Simulation summary

Compound; Space group; lab value; Theory; Volume per atom [A^3/atom]
RuMnBaP2; I-4m2; -; PBEsol; 18.7
Pd6SeS; Amm2; -; MACE-MPA-0 (machine-learned potential); 16.5
ZnMgHg2Se4; I-4; -; PBEsol; 26.5
Rh4UYB4C2; Cmmm; -; PBEsol; 11.9
WS3; P4/nmm; -; PBEsol; 29.0
Zn2Ca2SrSi2; R-3m; -; PBEsol; 25.5
Sr3SeTe2; Immm; -; SevenNet-l3i5 (machine-learned potential); 35.8
NiCuFe2Nb6; Fmm2; -; r2SCAN; 15.8
GaAlSe2; Cm; -; LDA; 23.7
LaAs2; P21/c; LaAs2 (Cc): volume 24.90 Å³/atom (295 K, diffraction); r2SCAN; 25.5
PtCoO3; Cmmm; -; PBEsol; 10.4
AlAu2Zr; P63/mmc; -; PBEsol; 18.1
Y4BiP3S4; I-42m; -; SG4; 19.9
Co3Ge2; C2/m; -; r2SCAN; 12.5
SnTeO5; C2/c; -; HSE06; 15.9
Co3Rh; Pm-3m; -; PET-OMat-S (machine-learned potential); 11.9